Within revPBE+D3, trirhenium nonachloride in R-3m, no. 166 is found to have a lattice constant a of 10.255 Å and a lattice constant c of 19.774 Å. When it is measured, a = 10.33, c = 20.36 Å (diffraction). Within LC-ωPBE, YCd4O(BO3)3 in Cm, no. 8 (on the r2SCAN structure) is found to have a theoretical band gap of 9.3 eV. Within revTPSS, pyrite-type manganese ditelluride (remark: in its own antiferromagnetic order) is found to have a net magnetic moment of 0.0 μB/atom. transjordanite (dinickel phosphide) was studied in revTPSS, where its net magnetic moment equals 0.0 μB/atom. L12 FeNi3 was studied in vdW-DF3-opt2, where its lattice constant a equals 3.514 Å. Experiment gives it a = 3.55 Å (cP4). Within vdW-DF3-opt2, mercury thiochromite in Fd-3m, no. 227 is found to have a spin moment of Cr of 2.69 μB. Experimentally, it has an ordered moment of 2.7 μB (for Cr, 1.5 K, neutron powder diffraction). Within HSE06, corrected for spin-orbit coupling, BaPd(IO3)4 in P1, no. 1 is found to have a theoretical least direct gap of 3.90 eV. Measurements on BaPd(IO3)4 (P1) find a band gap of 1.97 eV (UV-vis diffuse reflectance). Within r2SCAN0, AgPd(IO3)3 in P-1, no. 2 (on the r2SCAN structure) is found to have a theoretical band gap of 4.3 eV. thenardite (disodium sulfate) in Fddd, no. 70 was studied in LDA, where its formation energy equals -2.1 eV/atom. Measurements on it find a formation enthalpy of -1384.5 kJ/mol, or -2.0499 eV/atom (298 K). Within PBE, Cs2AgInCl6 double perovskite in Fm-3m is found to have a formation energy of -1.4 eV/atom. rock salt europium monotelluride in Fm-3m, no. 225 was studied in rVV10 (remark: the same as without the splitting, since it is a metal in rVV10), where its highest phonon at Γ with LO-TO splitting equals 114 cm⁻¹. In the lab, EuTe (phase not stated) shows a zone-centre LO phonon of 145 cm⁻¹ (1.8 K, resonant Raman scattering). Within BEEF-vdW, alpha-divanadium pentoxide is found to have a volume of 14 Å³/atom. Experimentally, it has a volume of 12.65 Å³/atom (diffraction). Within BLYP, fluorite-type lanthanum dihydride is found to have a lattice constant a of 5.736 Å. Experiment gives LaH2 (Fm-3m) a = 5.663 Å. Within vdW-DF2, rock salt strontium monosulfide in Fm-3m, no. 225 is found to have a volume of 29 Å³/atom. In experiments on it, the volume is 27.14 Å³/atom (diffraction). Within r2SCAN+rVV10, palladium is found to have an elastic constant C33 of 250 GPa, an elastic constant C44 of 83.2 GPa and an elastic constant C66 of 83.2 GPa. In the lab, it shows a C44 of 70.8 GPa (fcc, single crystal). CaWO4 in I41/a was studied in BLYP, where its elastic constant C33 equals 107 GPa, its elastic constant C44 equals 26.9 GPa and its elastic constant C66 equals 32.4 GPa. Experiment gives it a C33 of 128 GPa (single crystal, 293 K), a C44 of 33.7 GPa (scheelite, single crystal, 298 K) and a C66 of 40.7 GPa (scheelite, single crystal, 298 K).